DFT results

crystal; space group; system; theory; computed band gap [eV]; observed
Th₂GaAs; No. 141; -; HSE06; 0.00; -
InTaF₃; No. 63; -; r²SCAN; 0.00; -
MgB₄O₇; No. 31; -; HSE06; 7.16; -
Eu₃Hf₃Sb₄; No. 187; -; r²SCAN; 0.00; -
Cs₅Li₃Al₆TiF₃₀; No. 8; start: HSE06; GW (G₀W₀@HSE06); 10.32; -
Ra₃Fe₄O₉; No. 204; -; r2SCAN+U; 2.45; -
CuBS2; Pmc21; -; r²SCAN; 1.53; CuBS2 (I-42d): optical gap = 3.61 eV (at an unstated temperature, by diffuse reflectance, on a powder)
BiB₂Se₆; No. 2; -; r2SCAN+rVV10; 0.49; -
Sc₃CrN; No. 2; -; PBEsol; 0.00; -
FeNi₇; No. 187; -; r²SCAN; 0.00; -
SrFeSi₂O₆; No. 2; -; r2SCAN+U; 3.19; -
CsTaS4; P21; -; GW (G₀W₀@r2SCAN); 2.06; -
NaSrMgBiTe; No. 129; -; HSE06 with spin-orbit coupling; 0.84; -
LuScO₃; No. 185; -; HSE06; 4.71; -
HgAsO₃; No. 162; -; HSE06; 2.58; -
hexagonal BaCl₂; -; -; DD-RSH-CAM with spin-orbit coupling; 7.42; -
zircon-type ScVO₄; -; -; HSE06; 4.16; optical gap = 3.49 eV (77 K, lowest band of the luminescence excitation spectrum)
Ti₂AuZnSb₃; No. 131; -; r2SCAN+rVV10; 0.00; -
PdSi3; Cmc21; -; r²SCAN; 0.00; -
CsFeSe₂; No. 71; -; r²SCAN; 1.24; -
Ca₂ZrO₃; No. 194; -; r2SCAN+rVV10; 0.64; -
CdZn4Te5; I-4m2; -; HSE06; 2.01; -
Sc₄C₃; No. 139; -; HSE06; 0.00; -
K₃Cu₄Te₄; No. 194; -; HSE06+D3; 0.00; -
AlSbO₄; No. 65; -; HSE06; 3.82; -
ScIrO4; P21/c; -; HSE06; 1.20; -
MgBeTe2; P63mc; -; r2SCAN+rVV10; 1.56; -
MgInGaSe₄; No. 82; -; HSE06; 2.51; -
GdBrCl; No. 186; -; HSE06; 1.45; -
Cu₂ZnO₂; No. 72; -; r²SCAN; 0.86; -
zinc-blende CoO; -; -; HSE06; 2.37; -
Cs₃MgInSn₃; No. 31; -; HSE06; 0.78; -